We ran Boltzmann equation in the hybrid HSE06 on the neodymium magnesium nickel oxide Nd2MgNiO6 (space group R-3) (temperature: 300) and found that its average lattice thermal conductivity at 300 K (HSE06) is 2.34 W m-1 K-1, its lattice thermal conductivity along the least conductive direction at 300 K (BTE, HSE06) is 2.22 W m-1 K-1, its lattice thermal conductivity anisotropy ratio κ_max/κ_min at 300 K (BTE, HSE06) is 1.16, its mean relative phonon linewidth at 300 K (HSE06) is 3.8 % and its wave-like tunneling fraction of κ_L at 300 K from the Boltzmann transport equation with HSE06 is 16.23 %.

We ran r²SCAN on the lithium nickel cobalt oxide Li3Ni4CoO8 (space group C2/m) and found that its volume is 8 Å³/atom.

We ran r²SCAN on a (11-1) slab of ZrNi3Zn9 intermetallic (space group C2/m) (spin polarisation off) and found that its surface energy σ is 1.6 J m⁻².

When Ba2HfO4 (space group I4/mmm) is calculated with r2SCAN, quasi-harmonic to first order, the thermal expansion coefficient along the c axis at 300 K calculated with r2SCAN is 12.1 10⁻⁶/K.

When Li4Ni3Sn(PO4)4 (space group Pm) is calculated with r2SCAN+U (remark: without LO-TO splitting), the highest optical phonon frequency at Γ is 1124 1/cm.

We ran r²SCAN on ScAlB3 (space group Cmcm) and found that its crystal density is 3.51 g/cc, its E_hull (compound itself excluded from the hull) is 30 meV/atom, its E_coh per atom is 5.82 eV atom⁻¹ and its total DOS at the Fermi energy is 0.21 per eV per atom.

When CdZnGe2As4 (space group I-4) is calculated with Boltzmann equation in r2SCAN+rVV10, the proportion of κ_L due to wave-like phonon tunnelling at 300 K (Boltzmann equation, r2SCAN) is 1.06 %, the ratio of largest to smallest principal lattice thermal conductivity at 300 K from the phonon Boltzmann equation at the r²SCAN level is 1.02, the lowest principal lattice thermal conductivity at 300 K from the phonon Boltzmann equation with r2SCAN force constants is 9.98 W m-1 K-1, the mean phonon Γ/ω at 300 K (r2SCAN BTE) is 1.11 % and the average lattice thermal conductivity at 300 K (r2SCAN+rVV10) is 10.03 W m-1 K-1.

When AgCuHgSiS4 (space group I-4) is calculated with r2SCAN+rVV10, the calculated VBM–CBM gap is 0.6 eV.

We ran GGA-PBEsol on Ti3Ni4Al2 (space group P-3m1) and found that its resistivity ρ at 300 K is 114 micro-ohm cm.

When the sodium lanthanum telluride NaLa3Te4 (space group I4/mmm) is calculated with r2SCAN+rVV10, with independent particles, the extinction coefficient κ of the film at a wavelength of 365 nm is 0.86 and the thin-film refractive index (n) at λ = 365 nm is 3.10.

When ScNi intermetallic (space group Pm-3m) is calculated with r²SCAN, the crystal density is 5.53 g/cc, the E_hull (compound itself excluded from the hull) is -48 meV/atom, the E_coh per atom is 4.81 eV atom⁻¹ and the total DOS at the Fermi energy is 0.65 per eV per atom.

When the hafnium titanium indium nitride HfTiInN (space group P-3m1) is calculated with r²SCAN, the Λ at κ_cum/κ_L = 0.5 (r2SCAN phonon BTE, 300 K) is 33.6 nm and the r2SCAN BTE 4ph share of heat-carrying phonon scattering at T = 300 K is 8.7 %.

When TiV3 intermetallic (space group P4/nmm) is calculated with GGA-PBEsol, the magnetic moment is 0.0 Bohr magnetons per atom.

We ran Meep, on r2SCAN with the gap of HSE06 on the sodium calcium iridium oxide NaCa3IrO6 (space group R-3c) and found that its extinction ratio of the wire grid at 248 nm is 2.7 dB and its wire-grid polarizer transmittance at 248 nm is 85 %.

We ran r²SCAN on the (10-11) surface of ZnInGaO4 (space group R3m) (remark: may be polar) and found that its surface energy σ is 1.2 J m⁻².

We ran r²SCAN on the manganese iron germanide MnFe5Ge3 (space group P-31m) and found that its shear modulus is 29 GPa and its Young's modulus is 80 GPa.

We ran r2SCAN+U on the manganese vanadium oxide MnVO4 (space group Imma) and found that its shear modulus is 72 GPa and its Young's modulus is 182 GPa.

We ran r2SCAN+U on cavoite (CaV3O7) and found that its volume is 13 Å³/atom. When CaV3O7 (Pnma) is measured, the volume is 12.98 Å³/atom (100 K, diffraction).

When YCuTe2 (space group P2/m) is calculated with Boltzmann equation in r2SCAN, the proportion of κ_L due to wave-like phonon tunnelling at 300 K (Boltzmann equation, r2SCAN) is 9.02 %, the ratio of largest to smallest principal lattice thermal conductivity at 300 K from the phonon Boltzmann equation at the r²SCAN level is 1.81, the lowest principal lattice thermal conductivity at 300 K from the phonon Boltzmann equation with r2SCAN force constants is 1.32 W m-1 K-1, the mean phonon Γ/ω at 300 K (r2SCAN BTE) is 3.68 % and the κ_l,avg at T = 300 K (r²SCAN) is 1.8 W m-1 K-1.

We ran r2SCAN+rVV10 on alpha-molybdenum digermanide and found that its shear modulus is 128 GPa and its Young's modulus is 309 GPa.

When Si2BP (space group I-42d) is calculated with r2SCANh, the volume is 15 Å³/atom.

We ran r2SCANh on Be2SnGeP4 (space group I-4) and found that its calculated VBM–CBM gap is 1.7 eV.

We ran HSE on ordered Mg0.5Zn0.5S (space group Pna21) and found that its calculated VBM–CBM gap is 4.0 eV.

We ran r2SCAN+U on the cadmium manganese oxide Cd6MnO8 (space group Fm-3m) and found that its shear modulus is 51 GPa and its Young's modulus is 136 GPa.